[optB88-vdW] ordered Mg0.5Zn0.5O [Pmma, orthorhombic], In substitutional on Zn (InZn), 1 in 8 (remark: doubtful: it includes the strain energy of another functional's geometry): substitution energy = 1.80 eV
[PBE+D3(BJ)] HfSSe [P3m1, trigonal], neutral S-site vacancy (VS), under +1% of biaxial strain in the (0001) plane, 27-atom cell: calculated maximum bandgap in the neighbourhood of the Fermi energy = 0.980 eV, calculated energy gap between occupied and unoccupied states = 0.000 eV
[revPBE+D3(BJ)] (110)-oriented zinc-blende AlP surface [F-43m, cubic], 11.6 Å film: ionization potential = 5.77 eV
[RPBE] (11-20)-oriented hexagonal antiperovskite Ba3NSb surface, 7.6 Å film (remark: doubtful: it includes the strain energy of another functional's geometry): surface formation energy = 0.48 J m⁻²
[LDA] ordered GeS0.5Se0.5 [P2_1/m, monoclinic], atomically thin sheet, 2 layers: ionization potential = 4.59 eV [observed: GeS0.5Se0.5 (alloy, Pnma): ionisation energy 5.6 eV (XPS)]
[r²SCAN+rVV10] NiTeSe [P3m1], (11-20) surface, 7.4 Å film (remark: doubtful: it includes the strain energy of another functional's geometry): surface formation energy = 0.88 J m⁻²
[PBEsol] (11-20)-oriented CK2Sn2Te surface [P3m1, trigonal], 5.7 Å film: mean NN distance = 2.631 Å, slab thickness between the outermost nuclei = 6.083 Å, shortest interatomic distance = 2.111 Å
[PBEsol] C2HfSi [P3m1, trigonal], Nb substitutional on Hf (NbHf) (site 3 of 3), 1 in 12: total spin moment ms of the cell = 0.990 μB, maximum local spin moment = 0.078 μB
[Stillinger-Weber (force field)] Cd2Zn3S3Se2 [R3m]: elastic stiffness constant C44 = 32.76 GPa
[PBE0@PBE] (010)-oriented Ge2N4Si surface [P2_1/m, monoclinic], 7.6 Å film: ionization potential = 7.14 eV
[HSEsol] CdF9K3Mg2 [P-3m1, trigonal] (remark: doubtful: it includes the strain energy of another functional's geometry): E_mix (ref. KMgF3 and KCdF3, both Pm-3m) = 2.015 meV per atom
[LDA] AlAsGa3N3 [P3m1, trigonal], O substitutional on N (ON) (site 3 of 3), 1 in 12: near-Fermi-level density of states (DOS, window half-width ≈ 0.4 eV) = 0.145 states/eV per atom
[r2SCAN] HfWO4 [Cmmm], (010) surface, 3.5 Å film: work function Φ = 4.79 eV
[PBEsol+D3] (11-20)-oriented ordered Cd0.5Zn0.5S0.75Te0.25 surface [P3m1, trigonal], 4.0 Å film: ionization potential = 6.03 eV
[PET-MAD-S 1.6 (machine-learned potential)] NiAs-type AuSn: ΔHf = -0.12 eV/atom [observed: formation enthalpy -30.5 kJ/mol (at 273 K, by metal solution calorimetry)]
[PBEsol] (11-20)-oriented wurtzite SZn surface, 7.6 Å film: ionization potential = 6.20 eV [observed: SZn (phase not stated): ionisation energy 7.5 eV]
[PBE] ferroelectric LiNbO3 [R3c], (11-20) surface, 5.1 Å film: ionization potential = 6.33 eV
[PBE] (010)-oriented AuCuSn8 surface [C222, orthorhombic], 17.7 Å film: work function Φ = 3.99 eV
[r2SCAN] Cs4AgAu3O4 [Fmm2], Pb substituting for Au (site 1 of 2), 1 in 9: calculated maximum bandgap in the neighbourhood of the Fermi energy = 1.064 eV, calculated energy gap between occupied and unoccupied states = 0.593 eV
[LDA] NaI [Fm-3m], neutral H interstitial, 32-atom cell: calculated energy gap between occupied and unoccupied states = 1.226 eV
[r2SCAN] (11-20)-oriented AlGaNP surface [P3m1, trigonal], 6.9 Å film: ionization potential = 5.48 eV
[PBE] Fe, (111) film, about 8 Å thick, with Mn for the outermost Fe (remark: doubtful): work function Φ = 5.14 eV
[HSE06@PBE] Cd3SSe2 [I-4m2, tetragonal], neutral native Cd interstitial (Cd_i), 30-atom cell: calculated maximum bandgap in the neighbourhood of the Fermi energy = 0.856 eV, calculated energy gap between occupied and unoccupied states = 0.854 eV
[WC] Co4Sn2TiV [P4/mmm, tetragonal] (remark: doubtful: the smearing may have much effect on the result): magnetization M = 0.60 μB/atom
[r²SCAN+rVV10] romarchite (OSn), atomically thin sheet, 4 layers: ionization potential = 4.33 eV [observed: OSn (P4/nmm): ionisation energy 4.65 eV (film, p-type, measured in air, photoelectron spectroscopy in air)]
[PBEsol] AlTa [P4/mmm, tetragonal], neutral N in an interstitial position (N_i), 32-atom cell: near-Fermi-level density of states (DOS, window half-width ≈ 0.4 eV) = 0.475 states/eV per atom
[PBEsol] Cu, (0001)-oriented film, about 10 Å thick, with Au for the outermost Cu (remark: doubtful): vertical height h between the lowest and highest atoms = 8.988 Å, nearest-neighbor distance between a substituted site and the rest of the film = 2.844 Å
[HSE06@PBE] (010)-oriented ordered Hf0.5Zr0.5O2 surface [Pc, monoclinic], 10.5 Å film: calculated smallest direct gap = 5.872 eV
[rSCAN] (110)-oriented zinc-blende GaP surface, 9.6 Å film: EA = 4.44 eV [observed: electron affinity 3.74 eV ((110) face, photoemission ionisation energy less the band gap)]
[r2SCAN] S4Se4Sn3Ti [Cm, monoclinic], P substitutional on S (PS) (site 2 of 3), 12.5% P: cell parameter a = 13.07 Å, length of lattice vector b = 7.566 Å, lattice constant c = 7.684 Å, average bond length at the dopant site (3 nearest neighbors) = 2.352 Å, relative change in volume per atom = 4.902 %
[MACE-MPA-0 (machine-learned potential)] SiAl2 [P-3m1], (10-10) surface, 7.4 Å film: surface formation energy = 0.73 J m⁻²
[PBE] (11-20)-oriented CaF2HfO2 surface [R3m, rhombohedral], 3.7 Å film: ionization potential = 5.86 eV